First-principles data

crystal, space group, system, method, remark, result, measured
TaNbMoP3, No. 38, "(010) slab, 9.8 Å film", r2SCAN+SOC, "doubtful: the cells may differ in a second way, such as a distortion that only some of them made, so their differences needn't come from the stated change", E_vac − EF 4.27 eV, -
Y4Ru3Ni, No. 139, "(100) slab, 11.9 Å film", r²SCAN, -, E_surf 1.61 J/m2, -
SnAl4O7, Pmn21, -, ωB97X, -, calculated largest eigenvalue gap in the neighborhood of the Fermi level 9.376 eV; calculated ε(lowest unoccupied) − ε(highest occupied) 9.376 eV, -
AlBNP, No. 156, -, DD-RSH-CAM, -, calculated energy band gap 2.25 eV, -
SrCaPtAu, F-43m, "(110) surface, 7.6 Å film", r2SCAN+rVV10, doubtful, N(E) within ~0.2 eV of EF 0.387 states/eV per atom, -
D022 TaNi3, -, -, r2SCAN+rVV10, -, volume 11.9 Å3/atom, volume 12.26 Å³/atom (diffraction)
BaSrCaAg3O6, No. 8, -, r2SCAN-L, doubtful: the cell and its end members may not have kept one structure, energy relative to the composition-weighted average of BaSr2Ag3O6 and BaCa2Ag3O6 in their C2/m forms 0.999 meV/atom, -
La7Zr, Fm-3m, -, r²SCAN, -, N(E) within ~0.4 eV of EF 1.481 states/eV per atom, -
Ba3In2Sn3, Cmcm, -, r²SCAN, -, unit-cell parameter a 5.015 Å; b-axis length 13.22 Å; cell parameter along the c axis 16.92 Å, -
Sc2TiSnN, No. 123, "lanthanum at the scandium position (La_Sc), 1 in 12", LDA, doubtful: it includes the strain energy of another functional's geometry, substitution energy E_sub 1.78 eV, -
AgCuGeSe3, No. 9, "(010) slab, 18.1 Å film", r²SCAN, -, mean distance to the closest neighbouring atom 2.403 Å; vertical distance between the film's topmost and bottommost nuclei 17.01 Å; minimum interatomic distance 2.314 Å, -
Cu7Al, Fm-3m, "neutral Al vacancy, 32-atom cell, Al-rich", GGA-PBEsol, -, defect formation enthalpy ΔHf 2.11 eV, -